Simulation summary

At the rev-vdW-DF2 level, the (101) surface of Sr2BiF2 [I4/mmm] (15.5 Å film) shows a near-Fermi-level density of states (DOS, window half-width ≈ 0.2 eV) of 0.109 states/eV per atom. According to r2SCAN, the (110) surface of Ba3Au [Cmcm] (12.6 Å film) has a near-Fermi-level density of states (DOS, window half-width ≈ 0.2 eV) of 1.243 states/eV per atom. Experimentally, undoped GaN (F-43m) has a band gap of 3.28 eV. At the HSE06 level, Mn substituting for Ga in zinc-blende GaN [F-43m] (1 in 16) shows a calculated widest band gap in the vicinity of the Fermi level of 1.838 eV, a calculated HOMO-LUMO energy gap ΔE$_{HL}$ of 0.000 eV, a total magnetic moment per cell of 4 μ_B and a max. atomic spin moment m$_s$ of 3.966 μ_B. At the PBEsol level, the (001) facet of indium orthotantalate (InTaO$_4$) [C2/m] (19.9 Å film) shows a γ$_{surf}$ of 1.10 J/m².